{"compound": "lanthanum zinc oxide La2ZnO4", "space_group": "I4/mmm", "method": "BEEF-vdW", "volume per atom [Å3/atom]": 15}
{"compound": "RhTeS2", "space_group": "C2/m", "system": "+1.6% equibiaxial strain in (001)", "method": "DFT-PBEsol", "volume per atom [Å3/atom]": 21}
{"compound": "ThTlInF6", "space_group": "P-6", "method": "DFT (r2SCAN)", "volume per atom [Å3/atom]": 17}
{"compound": "LiInSi2O6", "space_group": "C222", "measured": "LiInSi2O6 (C2/c): volume = 11.19 Å³/atom (diffraction)", "method": "DFT-PBEsol", "volume per atom [Å3/atom]": 14}
{"compound": "gallium aluminum nitride GaAl5N6", "space_group": "P3m1", "system": "ε_[0001] = -1%, uniaxial", "method": "DFT-PBEsol", "volume per atom [Å3/atom]": 11}
{"compound": "FeCu3 intermetallic", "space_group": "P4/mmm", "method": "DFT (r2SCAN)", "volume per atom [Å3/atom]": 12}
{"compound": "alpha-cristobalite GeO2", "space_group": "P41212", "measured": "GeO2 (P42/mnm): volume = 9.22 Å³/atom (diffraction)", "method": "PET-MAD-S 1.6 (machine-learned potential)", "volume per atom [Å3/atom]": 15}
{"compound": "Nb4CN3", "space_group": "P2/m", "method": "BLYP", "volume per atom [Å3/atom]": 11}
{"compound": "TaWRu4Rh2 intermetallic", "space_group": "P4/mmm", "method": "DFT (r2SCAN)", "volume per atom [Å3/atom]": 14}
{"compound": "Sn3Pb3S2Se4", "space_group": "C2", "method": "DFT (r2SCAN)", "remark": "doubtful: the cells may differ in a second way, such as a distortion that only some of them made, so their differences needn't come from the stated change", "volume per atom [Å3/atom]": 28}
{"compound": "VZn3 intermetallic", "space_group": "P63/mmc", "measured": "VZn3 (Pm-3m): volume = 14.24 Å³/atom (diffraction)", "method": "SevenNet-0 (machine-learned potential)", "volume per atom [Å3/atom]": 14}
{"compound": "NaNO2", "space_group": "Imm2", "measured": "volume = 13.83 Å³/atom (diffraction)", "method": "AM05", "volume per atom [Å3/atom]": 14}
{"compound": "Mg2CaBN3", "space_group": "P63/mmc", "method": "DFT-PBEsol", "volume per atom [Å3/atom]": 14}
{"compound": "Ba2Mn2Ni2SbAs3", "space_group": "C2", "method": "SevenNet-l3i5 (machine-learned potential)", "volume per atom [Å3/atom]": 22}
{"compound": "Ag2InSnSb2", "space_group": "R3m", "system": "-0.75% uniaxial strain along [0001]", "method": "DFT (r2SCAN)", "volume per atom [Å3/atom]": 26}
{"compound": "stannite Cu2CdGeTe4", "system": "P = 1.5 GPa", "method": "DFT (r2SCAN)", "volume per atom [Å3/atom]": 28}
{"compound": "B3NP2", "space_group": "Imm2", "system": "ε_[001] = +3.6%, uniaxial", "method": "PET-OMAD-S (machine-learned potential)", "volume per atom [Å3/atom]": 10}
{"compound": "Fe2Pd4CuPt", "space_group": "Cmmm", "system": "at 4 GPa", "method": "DFT-PBEsol", "volume per atom [Å3/atom]": 13}
{"compound": "Ge2SnTe2S2", "space_group": "Cm", "method": "MS1", "volume per atom [Å3/atom]": 26}
{"compound": "Ti2AgAl3", "space_group": "P3m1", "method": "vdW-DF-C09", "volume per atom [Å3/atom]": 17}
{"compound": "indium gallium phosphide InGa4P5", "space_group": "R3m", "system": "ε_[0001] = -2%, uniaxial", "method": "DFT (r2SCAN)", "volume per atom [Å3/atom]": 21}
{"compound": "thortveitite-type Sc2Ge2O7", "method": "PET-OMAD-S (machine-learned potential)", "volume per atom [Å3/atom]": 12}
{"compound": "scandium titanium magnesium nitride Sc2TiMgN", "space_group": "P4/mmm", "method": "DFT-PBEsol", "volume per atom [Å3/atom]": 17}
{"compound": "Mg2SeTe", "space_group": "P4/mmm", "method": "DFT-PBEsol", "volume per atom [Å3/atom]": 23}
{"compound": "MgAuCu2", "space_group": "I-4m2", "method": "DFT-PBEsol", "volume per atom [Å3/atom]": 14}
{"compound": "zinc cadmium oxide ZnCd3O8", "space_group": "R-3", "method": "DFT-PBEsol", "volume per atom [Å3/atom]": 12}
{"compound": "vanadium oxide V2O5", "space_group": "P-1", "system": "P = 6 GPa", "measured": "V2O5 (Pmmn) at ambient pressure: volume = 12.80 Å³/atom (292 K, diffraction)", "method": "SevenNet-0 (machine-learned potential)", "volume per atom [Å3/atom]": 12}
{"compound": "strontium scandium oxide SrSc2O4", "space_group": "Ama2", "method": "DFT (r2SCAN)", "volume per atom [Å3/atom]": 17}
{"compound": "TiWN2", "space_group": "I41/amd", "method": "MS1", "volume per atom [Å3/atom]": 10}
{"compound": "θ-Al2Cu", "space_group": "I4/mcm", "measured": "volume = 14.96 Å³/atom (diffraction)", "method": "WC", "volume per atom [Å3/atom]": 15}
{"compound": "GaAl2BN4", "space_group": "I-42m", "system": "-3% biaxial strain in the (001) plane", "method": "DFT (r2SCAN)", "volume per atom [Å3/atom]": 9}
{"compound": "cubic BaFeO3", "space_group": "Pm-3m", "system": "P = 6 GPa", "measured": "BaFeO3 (R3m) at ambient pressure: volume = 13.08 Å³/atom (293 K, diffraction)", "method": "PBEsol+U", "volume per atom [Å3/atom]": 12}